Simulation summary

We ran revPBE0 on neutral V(Y) (site 1 of 3) in Y₃LaO₆ (space group R3) (periodic cell with 30 atoms) and found that its calculated widest band gap in the vicinity of the Fermi level is 3.927 eV, its calculated E_LUMO − E_HOMO is 0.996 eV, its total magnetic moment per cell is 3 μB and its maximum spin magnetic moment on a single atom is 0.688 μB.

When Li(Cu) in H₂CuSe₂O₆ (space group P2₁/c) (substitution level 1/4) is calculated with LC-ωPBE (remark: not the ground state; doubtful), the calculated widest band gap in the vicinity of the Fermi level is 5.305 eV.

When Te substituting for I (3-fold site) in Cs2Li3I5 (space group C2/m) (10% Te) is calculated with DFT-PBEsol, the calculated widest band gap in the vicinity of the Fermi level is 2.729 eV and the calculated E_LUMO − E_HOMO is 0.594 eV.

We ran DFT (LDA) on neutral Asᵢ in Ga₃NPAs (space group P3m1) (periodic cell with 36 atoms) and found that its calculated widest band gap in the vicinity of the Fermi level is 0.220 eV and its calculated E_LUMO − E_HOMO is 0.000 eV.

We ran DFT-HSE06 on O(F) (site 1 of 3) in VZnF₅ (space group C2/c) (5% O substitution) and found that its calculated widest band gap in the vicinity of the Fermi level is 3.053 eV, its calculated E_LUMO − E_HOMO is 3.053 eV, its total magnetic moment per cell is 7 μB and its maximum spin magnetic moment on a single atom is 1.640 μB.

When CrK₂OF₅ (space group Cmcm) is calculated with DD-r2SCANH, the calculated widest band gap in the vicinity of the Fermi level is 7.053 eV, the calculated E_LUMO − E_HOMO is 7.053 eV and the maximum spin magnetic moment on a single atom is 1.456 μB.

We ran DFT-PBEsol on Zn₅CdS₆ (space group Cm) and found that its calculated widest band gap in the vicinity of the Fermi level is 1.825 eV and its calculated E_LUMO − E_HOMO is 1.825 eV.

We ran DFT-HSE06 on a neutral S vacancy in Ag2CdGeS4 (space group I-42m) (32-atom cell) and found that its calculated widest band gap in the vicinity of the Fermi level is 1.830 eV and its calculated E_LUMO − E_HOMO is 1.830 eV. Measurements on undoped Ag2CdGeS4 (Pna21) find a band gap of 2.32 eV (UV/vis/NIR diffuse reflectance).

We ran DFT-HSE06 on CsCl2 (space group I4/mmm) and found that its calculated widest band gap in the vicinity of the Fermi level is 4.105 eV and its calculated E_LUMO − E_HOMO is 4.105 eV.

We ran DFT-HSE06 on ordered ZnS₀.₅Se₀.₅ (space group Pm) and found that its calculated widest band gap in the vicinity of the Fermi level is 2.608 eV and its calculated E_LUMO − E_HOMO is 2.608 eV.

When Ni(Ga) in Ga₂SiO₅ (space group Cmcm) (25% Ni substitution) is calculated with GW (G0W0 from r2SCAN) (remark: doubtful), the calculated widest band gap in the vicinity of the Fermi level is 1.730 eV.

When neutral V(S) (next to 2 Bi and 1 La) in BiLaRb₂S₄ (space group P2/m) (periodic cell with 32 atoms) is calculated with WC, the calculated widest band gap in the vicinity of the Fermi level is 1.228 eV and the calculated E_LUMO − E_HOMO is 1.228 eV.

We ran DD-r2SCANH on neutral S(Se) (site 5 of 5) in ordered Sn₀.₅Ge₀.₅S₀.₁₂₅Se₀.₈₇₅ (space group Pm) (periodic cell with 32 atoms) and found that its calculated widest band gap in the vicinity of the Fermi level is 1.153 eV and its calculated E_LUMO − E_HOMO is 1.153 eV.

We ran HSE06+D3(BJ) on TaScS₄ (space group P2/m) and found that its calculated widest band gap in the vicinity of the Fermi level is 0.694 eV and its calculated E_LUMO − E_HOMO is 0.694 eV.

When neutral V(Zn) in ordered Mg₀.₄Cd₀.₂Zn₀.₄O (space group C2) (periodic cell with 30 atoms) is calculated with DFT-HSE06, the calculated widest band gap in the vicinity of the Fermi level is 2.064 eV, the calculated E_LUMO − E_HOMO is 0.134 eV, the total magnetic moment per cell is 2 μB and the maximum spin magnetic moment on a single atom is 0.572 μB.

We ran DD-RSH-CAM on W substituting for V in Ca3V2O8 (space group C2/m) (1 in 8) (remark: doubtful) and found that its calculated widest band gap in the vicinity of the Fermi level is 5.030 eV. As measured, undoped Ca3V2O8 (R3c) has an optical gap of 3.55 eV (powder, UV-vis diffuse reflectance onset).

We ran DFT-HSE06 on a 2D form of SnCu₂Cl₆ and found that its calculated widest band gap in the vicinity of the Fermi level is 2.876 eV and its calculated E_LUMO − E_HOMO is 2.156 eV.

When a neutral Li vacancy in LiLuS2 (space group R-3m) (28-atom cell) is calculated with SOGGA11, the calculated widest band gap in the vicinity of the Fermi level is 2.151 eV and the calculated E_LUMO − E_HOMO is 0.000 eV.

We ran CAM-B3LYP on Li(Ta) in fergusonite TaLuO₄ (space group C2/c) (substitution level 1/4) (remark: doubtful) and found that its calculated widest band gap in the vicinity of the Fermi level is 5.609 eV.

We ran HSEsol on In3AlSb4 (space group Pm) and found that its calculated widest band gap in the vicinity of the Fermi level is 0.657 eV and its calculated E_LUMO − E_HOMO is 0.657 eV.

When ordered AlP₀.₅Sb₀.₅ (space group R3m) is calculated with RS-DDH, the calculated widest band gap in the vicinity of the Fermi level is 1.043 eV and the calculated E_LUMO − E_HOMO is 1.043 eV.

When Se(O) in wurtzite ZnO (substitution level 1/24) is calculated with DFT-HSE06, the calculated widest band gap in the vicinity of the Fermi level is 2.230 eV and the calculated E_LUMO − E_HOMO is 2.230 eV. Experiment gives undoped ZnO (P63mc) a band gap of 3.2 eV (bulk).

When neutral V(O) (site 1 of 4) in SnCdGe₂O₇ (space group Imma) (periodic cell with 44 atoms) is calculated with DD-RSH-CAM, the calculated widest band gap in the vicinity of the Fermi level is 2.392 eV and the calculated E_LUMO − E_HOMO is 2.392 eV.

When In(Al) in AlAg₂BO₄ (space group I-4) (substitution level 1/4) is calculated with vdW-DF2, the calculated widest band gap in the vicinity of the Fermi level is 0.623 eV and the calculated E_LUMO − E_HOMO is 0.623 eV.